trirutile Bi2MgO6 (biaxially strained by +1% in the (001) plane, cell otherwise fixed) was studied in DFT (r2SCAN) (remark: doubtful: the gap is so narrow that the bands may be crossed or inverted), where its calculated band gap equals 0.02 eV. Experiment gives unstrained Bi2MgO6 (trirutile, P42/mnm) a band gap of 1.66 eV (powder, UV-Vis diffuse reflectance).
Within DFT-LDA, rhombohedral Al5In2P3As4 (R3m) (-4.5% strain applied along the [0001] axis) is found to have a volume of 22.1 Å³ per atom.
Within MACE-MPA-0 (machine-learned potential), Rb2LuScS4 (P2/m) is found to have a lowest optical phonon at the zone centre (negative if imaginary) of 60.79 cm⁻¹.
Within DFT (r2SCAN), tetragonal SnAlAgTe4 (I-4) is found to have a lattice constant a of 6.328 Å, a lattice constant c of 11.88 Å, a density of 5.335 g/cm³ and a mean distance to the nearest neighbour of 2.685 Å.
Within SevenNet-0 (machine-learned potential), AlTaO4 (I41md) is found to have a formation energy of -2.93 eV per atom.
Within DFT (PBEsol), trigonal BiSnIn2Cu (P3m1) is found to have a formation energy of 0.08 eV per atom.
rock-salt NaBr (Fm-3m) (-1% uniaxial strain along [110]) was studied in DFT (PBEsol) (remark: without LO-TO splitting), where its highest zone-center phonon frequency equals 141 cm⁻¹. When NaBr (Fm-3m) is measured, the highest zone-centre phonon is 135 cm⁻¹ (film, far-infrared transmission).
Within Stillinger-Weber (force field), orthorhombic Zn3CdSeTe3 (Amm2) ((010) biaxial strain, ε = -0.5%) is found to have an energy relative to the unstrained cell of 0.408 meV/atom and a mean in-plane stress, positive in tension of -0.459 GPa.
1T-PdSe2 was studied in HISS, where its density of states within about 0.2 eV of the Fermi level equals 0.257 states/eV per atom and its mean Fermi velocity equals 4.489 10⁵ m/s.
triclinic In2MgSeS2Te (P1) (at the lattice parameters of MgGa2SeS2Te) was studied in DFT (PBEsol) (remark: doubtful), where its static dielectric constant equals 11.0.
Within hybrid DFT (HSE06), Ti6Ga2C (P4/mmm) is found to have a volume of 15.0 Å³ per atom.
tetragonal AgLa2Sr (P4mm) was studied in hybrid DFT (HSE06) (remark: doubtful), where its mean Fermi velocity equals 2.620 10⁵ m/s.